Computed values

* TlCuCdS2 (P2/c): DFT (PBEsol) formation energy from the elements -0.34 eV/atom
* Pb2Sn2SeS3 (Cmmm): DFT (r2SCAN) formation energy from the elements -0.54 eV/atom
* pyrite-type SiN2, under uniaxial strain of +1.2% in the [001] direction: GFN1-xTB (tight binding) strain energy 2.195 meV per atom, applied uniaxial stress (σ > 0 for tension) 7.517 GPa
* chromium telluride Cr3Te4 (R-3): PET-OMat-S (machine-learned potential) arithmetic mean of the Voigt and Reuss shear moduli 17.46 GPa, modulus of elasticity (Hill average) 45.69 GPa, elastic constant C11 67.34 GPa, elastic constant C12 27.33 GPa, elastic constant C13 29.28 GPa, elastic constant C33 53.25 GPa
* LaWO4 (Cmmm): DFT (r2SCAN) D_calc 7.409 g/cm3, mean nearest-neighbour distance 2.025 Å, unit-cell edge length a 7.165 Å, b 7.196 Å, cell length c 3.362 Å, average La-site bond length (6 nearest neighbors) 2.397 Å
* intermetallic Fe7Al (Fm-3m): optB86b-vdW electronic density of states near the Fermi level (within about 0.2 eV) 1.267 states/eV per atom, electron spin polarization in an energy window around EF -8.85 %, highest spin magnetic moment among all atomic sites 2.236 μB
* C14H10N4O4 (P-1): HSE06+D3 computed Eg 4.28 eV
* Sb3Ga3N5As (P3m1), biaxially strained by -0.5% in the (0001) plane: HSE06+D3(BJ) electronic density of states near the Fermi level (within about 0.4 eV) 0.150 states/eV per atom
* molybdenum tungsten telluride MoW3Te8 (Imm2): PBE0 computed Eg 1.90 eV
* C40 tantalum disilicide (P6_422): AM05 electronic density of states near the Fermi level (within about 0.2 eV) 0.368 states/eV per atom
* indium beta-alumina (InAl11O17), biaxially strained by +1% in the (10-10) plane: DFT (PBEsol) strain energy 2.053 meV per atom, average in-plane normal stress (+ tensile, − compressive) 3.016 GPa
* CuAu-type NiPt, biaxially strained by -1.2% in the (100) plane: r2SCAN-L net magnetization 0.54 μ_B/atom; vs measured: unstrained Ni0.5Pt0.5 (alloy, Fm-3m): saturation moment per atom 0.22 μB (average moment per atom)